DFT results

With HSE06, we obtain for Br1 Mn1 O7 Pb2 Si2 [P4bm, tetragonal] a calculated band gap of 3.82 eV. With r2SCAN+rVV10, we obtain for Bi1 O6 Si1 V1 [P2_1/c, monoclinic] a calculated band gap of 3.15 eV. Calculations on ordered Mg0.5Zn0.5O [Pmc2_1, orthorhombic] with r²SCAN yield a calculated band gap of 2.66 eV. Experimentally, Mg0.5Zn0.5O (alloy, P63mc) has a band gap of 4.5 eV (film). With HSE06, we obtain for Be3WMo2N6 [P63cm] a calculated band gap of 1.58 eV. Calculations on Ba6 Br14 Sr1 [R-3, rhombohedral] with HSE06 yield a calculated band gap of 5.64 eV. Calculations on Co2Mn3SiO10(OH)2 [Pm] with HSE06 yield a calculated band gap of 2.59 eV. Calculations on ScSbSe2 [P21/m] with r2SCAN+rVV10 yield a calculated band gap of 0.94 eV. Calculations on szmikite (MnSO4·H2O) with r2SCAN+U yield a calculated band gap of 4.51 eV.